DFT results

| crystal | symmetry | system | experiment | method | remark | result |
|---|---|---|---|---|---|---|
| chalcopyrite AlCuS2 | - | at the r²SCAN equilibrium geometry | band gap = 3.49 eV (chalcopyrite, 300 K, direct, electroreflectance) | HLE17 | - | theoretical smallest direct band-gap energy Eg,dir 2.63 eV |
| pyrite FeS2 | Pa-3 | - | - | r2SCAN+D4 | - | magnetic moment 0.00 μB/atom |
| Cr2O4Si | Fddd | - | - | B3LYP | in its own antiferromagnetic order | magnetic moment 0.00 μB/atom |
| rock-salt BaO | Fm-3m | - | shear modulus = 36.79 GPa (rock salt, 296 K, adiabatic, Hill average of single-crystal constants, ultrasonic pulse), Poisson's ratio = 0.282 (rock salt, 280 K, adiabatic, Hill average of single-crystal constants, ultrasonic pulse), C11 = 126.1 GPa (experimental value quoted from Madelung's handbook), C12 = 48.1 GPa (single crystal, 293 K, ultrasonic) | r2SCAN+D4 | - | polycrystalline shear modulus G 37.7 GPa; polycrystalline elastic modulus E 97.4 GPa; polycrystalline Poisson's ratio ν 0.290; elastic stiffness c11 135 GPa; elastic stiffness c12 48.2 GPa; elastic stiffness c13 48.2 GPa |
| As2Cd3 | I41/acd | - | volume = 25.36 Å³/atom (100 K, diffraction) | LAK | - | V/N 27.7 Å³/atom |
| Ba2HgS5 | Pnma | on the r2SCAN+rVV10 structure | - | r2SCANh | - | theoretical smallest direct band-gap energy Eg,dir 2.57 eV |
| ClOV | Pmmn | - | formation enthalpy = -607 kJ/mol (298.15 K) | LAK | - | E_f -2.34 eV per atom |
| CeSn3 | Pm-3m | - | formation enthalpy = -234.4 kJ/mol (powder, direct calorimetry) | r2SCAN+rVV10, corrected for spin-orbit coupling | - | E_f -0.58 eV per atom |